Calculated properties

Slack's formula on r2SCAN's elastic constants predicts that TaLiO<sub>2</sub> (P6<sub>3</sub>/mmc) has a phonon thermal conductivity at T = 300 K (Slack model) of 24.06 W m⁻¹ K⁻¹.
hybrid DFT (HSE06) gives InAsTe3 (P21/c) a theoretical smallest direct gap of 1.39 eV, a theoretical E<sub>g</sub> (with SOC) of 1.16 eV, a ρ of 5.18 g/cm³ and an energy relative to competing phases of 133 meV atom⁻¹.
As measured, Rb2S (Fm-3m) has a volume of 37.31 Å³/atom (diffraction). rev-vdW-DF2 predicts that anti-PbCl2-type rubidium sulphide has an atomic volume of 34.4 Å3/atom.
r2SCAN+rVV10 predicts that HfLiSe<sub>2</sub> (P-3m1) has a formation energy from the elements of -1.48 eV atom⁻¹.
DFT (r2SCAN) predicts that Sr5Nb4O15 (P-3c1) has a κ-weighted median phonon MFP (r2SCAN, BTE, 300 K) of 8.6 nm and a τ<sub>4ph</sub>⁻¹/τ<sub>tot</sub>⁻¹ for heat-carrying modes (r2SCAN-BTE, T = 300 K) of 11.1 %.
DFT (r2SCAN) gives ScSI (Pmmn) (temperature: 600, carriers: electrons, doping: 19) a μ<sub>e</sub> (AMSET, 600 K, second-best axis) of 1 cm²/(V s), a relative contribution of polar optical phonons to electron scattering in the pure crystal at 600 K of 94 %, a polar optical phonon scattering rate of electrons in the pure crystal at 600 K of 469.4 per ps, an electron mobility at n = 10¹⁹ cm⁻³ and 600 K (AMSET) of 2 cm²/(V s), a σ (AMSET, n<sub>e</sub> = 10¹⁹ cm⁻³, T = 600 K) of 2 S/cm and a peak n-type thermoelectric power factor S²σ at 600 K along the most favorable axis, from AMSET of 26.1 μW/(cm K²).
G0W0 from r2SCAN predicts that InRh<sub>3</sub>Y<sub>2</sub> (P-3m1) has an excited-electron lifetime at 2 eV from one-shot GW of 7.5 fs, a G0W0 electron inelastic mean free path at 2 eV of 2.0 nm, a G0W0 electron inelastic mean free path at 5 eV of 0.8 nm, a τ<sub>h</sub> at 2 eV (G₀W₀) of 10.3 fs and a hole λ<sub>inel</sub> (2 eV, G₀W₀) of 1.6 nm.
Measurements on LuTe (Fm-3m) find a volume of 26.48 Å³/atom (diffraction). DFT (r2SCAN) gives rock-salt LuTe (Fm-3m) an atomic volume of 27.3 Å3/atom.
hybrid DFT (HSE06) gives FeSrTeO<sub>6</sub> (C2) (remark: with a line 91% as strong at 258 cm⁻¹) a wavenumber of the most intense infrared band (HSE06) of 524 cm^-1.
the bands' velocities (r2SCAN, with PBEsol's spin-orbit correction) gives hafnium tritelluride (P2<sub>1</sub>/m) a plasma frequency (r2SCAN, with any SOC correction) of 3.02 eV.
r2SCANh predicts that Nb<sub>4</sub>Ti<sub>3</sub>BaO<sub>17</sub> (Cmcm) has an atomic volume of 12.5 Å3/atom.
r2SCAN+rVV10 predicts that MnAs2S4 (C2/m) has a ρ of 3.72 g/cm³, an energy relative to competing phases of 30 meV atom⁻¹ and an E<sub>coh</sub> of 3.54 eV atom⁻¹.
hybrid DFT (HSE06) predicts that SnZn<sub>2</sub>GeP<sub>4</sub> (I-4) has a theoretical smallest direct gap of 2.02 eV and a theoretical E<sub>g</sub> (with SOC) of 1.85 eV.
DFT (r2SCAN) gives AlFeEr (Amm2) a modulus of elasticity in shear of 60 GPa and an E of 146 GPa.
DFT (r2SCAN) gives the (321) surface of TiFe7 (Im-3m) a surface energy γ of 2.55 J/m^2.
In the lab, ZrNi (Cmcm) shows a formation enthalpy of -101 kJ/mol (298 K, direct synthesis calorimetry). DFT (r2SCAN) predicts that B33 ZrNi (Cmcm) has a formation energy from the elements of -0.46 eV atom⁻¹.
r2SCAN+rVV10, for the best-conducting or the mean polarisation gives protactinium diphosphide (P4/nmm) (remark: above a zero of ε1 at 1.10 eV that is too damped to count) a lowest plasmon energy (best-conducting or mean polarization) of 18.14 eV.
hybrid DFT (HSE06) gives Sm5Pt2Te2 (Cmce) (remark: 4f levels left out) a theoretical energy band gap of 0.00 eV.
DFT (r2SCAN) gives PaBa<sub>2</sub>O<sub>4</sub> (Pbam) (remark: the magnetic order is undecided) a total magnetic moment per atom of 0.14 μ_B/atom.
DFT (r2SCAN) gives monoclinic AgSeO₄ (C2/c) a ρ of 4.48 g/cm³, an energy relative to competing phases of 19 meV atom⁻¹ and an E<sub>coh</sub> of 3.27 eV atom⁻¹.
r2SCAN+rVV10 gives Bi<sub>3</sub>In<sub>3</sub>Y<sub>10</sub> (P-62m) an atomic volume of 28.9 Å3/atom.
DFT (r2SCAN) predicts that the (001) surface plane of Ni<sub>3</sub>Fe<sub>2</sub> (I4/mmm) has a work function of 4.42 eV.
r2SCAN+rVV10 gives Zr<sub>3</sub>Ho<sub>4</sub>O<sub>12</sub> (P-1) an atomic volume of 12.9 Å3/atom.
G0W0 with spin-orbit coupling predicts that Zn<sub>5</sub>TeSe<sub>4</sub> (P3m1) has a theoretical energy band gap of 1.50 eV.
DFT (r2SCAN) gives Ti<sub>2</sub>SiAs<sub>3</sub> (P-4m2) a bulk modulus of 127 GPa.
r2SCAN+rVV10 predicts that Nb<sub>5</sub>KTe<sub>8</sub> (C2/m) has an atomic volume of 25.6 Å3/atom.
r2SCAN+U predicts that Mn<sub>7</sub>Cu<sub>5</sub>O<sub>16</sub> (C2/m) has a total magnetic moment per atom of 0.79 μ_B/atom.
Boltzmann equation in r2SCAN+U predicts that V<sub>3</sub>MgO<sub>7</sub> (Pnma) has a proportion of κ<sub>lat</sub> due to intermode phonon tunnelling at 300 K (Boltzmann transport, r²SCAN+U) of 28.38 % and a mean phonon Γ/ω at 300 K (r2SCAN+U BTE) of 4.23 %.
r2SCAN+U gives MgV2O6 (P-1) a ρ of 3.66 g/cm³ and an energy relative to competing phases of 16 meV atom⁻¹.
DFT (r2SCAN) gives potassium pentazolate (Pnma) an atomic volume of 15.3 Å3/atom.
DFT (r2SCAN) gives Tc<sub>2</sub>WSi (Fm-3m) a ρ of 12.11 g/cm³, an energy relative to competing phases of 1 meV atom⁻¹, an E<sub>coh</sub> of 6.61 eV atom⁻¹ and a DOS at the Fermi level of 0.28 per eV per atom.
DFT (r2SCAN) predicts that Ga<sub>3</sub>Co<sub>2</sub>Th (P6/mmm) has a width of the photon-energy range with indefinite permittivity of 0.00 eV, a chroma of 5, a perceptual lightness L* of 77.1, a red–green coordinate a* of 2, a b* color value (+ yellow, − blue) of 4 and a minimum ħω_p over polarizations of 1.71 eV.